Calculated properties

| Crystal | Space group | System | expt. | Theory | Remark | Calculated energy gap [eV] |
|---|---|---|---|---|---|---|
| Cu4 Ni1 | No. 139 | - | Cu0.8Ni0.2 (alloy): band gap = 0 eV (metallic, no gap) | HSE06 hybrid DFT | - | 0.00 |
| As1 Ni1 Ta2 | No. 11 | -1% (100) biaxial strain | - | DFT (PBEsol) | - | 0.00 |
| S1 Zr2 | No. 194 | external pressure of 5 GPa | - | HSE06 hybrid DFT | - | 0.00 |
| Ga3 Mn2 | No. 164 | -1.2% (0001) biaxial strain | - | v2-sregTM | - | 0.00 |
| Pt5Se6Te4 | P-3m1 | +1.5% uniaxial strain along [1-100] | - | HSE06+D3(BJ) | - | 0.00 |
| Se1 Zn1 | No. 194 | - | Se1 Zn1 (zincblende, F-43m): band gap = 2.67 eV | HSE06+D3(BJ) | doubtful | 0.47 |
| In1 Mg1 Sb1 Sn1 | No. 99 | uniaxial strain ∥ [001]: -1.5% | - | r2SCAN meta-GGA | - | 0.00 |
| Ba1 Cu2 Se2 | No. 62 | -1.2% (001) biaxial strain | unstrained Ba1 Cu2 Se2 (Pnma): band gap = 1.63 eV (diffuse reflectance) | DFT (PBEsol) | - | 0.54 |
| Nb6 Ta2 Ti1 | No. 162 | - | - | DFT (PBEsol) | - | 0.00 |
| CF4 phase II | - | external pressure of 1 GPa | - | DFT-LDA | - | 12.07 |
| BaLuTe2H | P4/mmm | on the lattice of BaLuTe2F | - | HSE06 hybrid DFT | - | 1.61 |
| Ba2 La1 O6 Ru1 | No. 148 | uniaxial strain ∥ [1-100]: -1.6% | - | HSE06 hybrid DFT | - | 2.23 |